Simulation summary

1. rhombohedral CsNiS2 [R-3m, no. 166]: PET-OMat-S (machine-learned potential) enthalpy of formation -0.41 eV atom⁻¹
2. orthorhombic La2PdPtGe4 [Amm2, no. 38], SL with (m, n) = (1, 1): GGA-PBEsol enthalpy of formation -0.93 eV atom⁻¹
3. orthorhombic Ca4Pt4AlCd [Pmmn, no. 59], SL with (m, n) = (2, 2): PET-OMAD-S (machine-learned potential) enthalpy of formation -0.87 eV atom⁻¹
4. trigonal TaNbTe4 [P3m1, no. 156], SL with (m, n) = (4, 4): r2SCAN+D3(BJ)-ATM (remark: doubtful: it includes the strain energy of another functional's geometry) enthalpy of formation -0.46 eV atom⁻¹
5. NbRu3 [P63/mmc]: GGA-PBEsol enthalpy of formation -0.12 eV atom⁻¹
6. monoclinic Co2Cu2NiAg [Cm, no. 8], SL with (m, n) = (2, 2): PET-OMat-S (machine-learned potential) enthalpy of formation 0.18 eV atom⁻¹
7. HfFeZn2Ag2 [Imm2], 1 + 1 superlattice: AM05 (remark: doubtful: it includes the strain energy of another functional's geometry) enthalpy of formation 0.09 eV atom⁻¹
8. orthorhombic InGaAl2Sb4 [P222, no. 16]: PET-OMAD-S (machine-learned potential) enthalpy of formation 0.02 eV atom⁻¹
9. tetragonal Co3Ni [P4/mmm, no. 123]: MACE-MPA-0 (machine-learned potential) enthalpy of formation 0.01 eV atom⁻¹
10. monoclinic K2AlRhSeS3 [Cm, no. 8], SL with (m, n) = (1, 1): HSE enthalpy of formation -1.11 eV atom⁻¹
11. trigonal NaAgCdSe2 [P3m1, no. 156]: r2SCAN-L enthalpy of formation -0.70 eV atom⁻¹
12. tetragonal Zn2SSe [I-42d, no. 122]: r²SCAN enthalpy of formation -0.91 eV atom⁻¹
13. orthorhombic Ag2BiSb [Pmma, no. 51], SL with (m, n) = (1, 1): rSCAN (remark: doubtful: it includes the strain energy of another functional's geometry) enthalpy of formation 0.12 eV atom⁻¹
14. TiAlB4 [P6/mmm], 1 + 1 superlattice: RPA@r2SCAN enthalpy of formation -0.50 eV atom⁻¹
15. orthorhombic Zr3CuAuIn [Pmma, no. 51], SL with (m, n) = (2, 2): PET-MAD-S 1.6 (machine-learned potential) enthalpy of formation -0.33 eV atom⁻¹
16. UCo4Sn [F-43m]: LDA (remark: doubtful: it includes the strain energy of another functional's geometry) enthalpy of formation -0.14 eV atom⁻¹
17. tetragonal Li4Ni [I4/mmm, no. 139]: LDA (remark: doubtful: it includes the strain energy of another functional's geometry) enthalpy of formation 0.12 eV atom⁻¹
18. Ta6WIr5 [Cmmm]: r²SCAN enthalpy of formation -0.45 eV atom⁻¹
19. L12 TaRh3 [Pm-3m, no. 221]: r²SCAN enthalpy of formation -0.65 eV atom⁻¹
20. orthorhombic Pd4Ag2AlGa [Pmmm, no. 47], SL with (m, n) = (2, 2): r²SCAN enthalpy of formation -0.54 eV atom⁻¹
21. orthorhombic Y2GaSn2 [Immm, no. 71]: MS0 (remark: doubtful: it includes the strain energy of another functional's geometry) enthalpy of formation -0.71 eV atom⁻¹
22. Nb2NiRu [Pmmm], 3 + 3 superlattice: r²SCAN enthalpy of formation -0.17 eV atom⁻¹
23. Ni2AsSe2, sheet: HSE06+D3(BJ) (remark: doubtful: it includes the strain energy of another functional's geometry) enthalpy of formation -0.26 eV atom⁻¹
24. orthorhombic Zr8Rh2CuAg [Pmmm, no. 47], SL with (m, n) = (1, 1): GGA-PBEsol enthalpy of formation -0.35 eV atom⁻¹
25. tetragonal MgCdY6Al4 [P4/mmm, no. 123], SL with (m, n) = (2, 2): PET-OMat-S (machine-learned potential) enthalpy of formation -0.37 eV atom⁻¹
26. orthorhombic Mo2NiPt [Pmm2, no. 25], SL with (m, n) = (3, 3): r²SCAN enthalpy of formation -0.14 eV atom⁻¹
27. orthorhombic Co2PtCu3 [Amm2, no. 38]: GGA-PBEsol enthalpy of formation 0.07 eV atom⁻¹
28. tetragonal HfSc2Cu [P4/mmm, no. 123]: r²SCAN enthalpy of formation -0.09 eV atom⁻¹
29. hexagonal YAgSi [P63/mmc, no. 194]: r²SCAN enthalpy of formation -0.61 eV atom⁻¹
30. CsNiCl3-type CsCdBr3: SOGGA enthalpy of formation -1.38 eV atom⁻¹ [observed: formation enthalpy -743 kJ/mol (powder, 298.1 K, solution calorimetry)]
31. monoclinic CaCuAuSn2 [P2/m, no. 10], SL with (m, n) = (1, 1): HSE enthalpy of formation -0.42 eV atom⁻¹
32. tetragonal Rb2SrCaP2 [P-4m2, no. 115]: PET-OMat-S (machine-learned potential) enthalpy of formation -0.74 eV atom⁻¹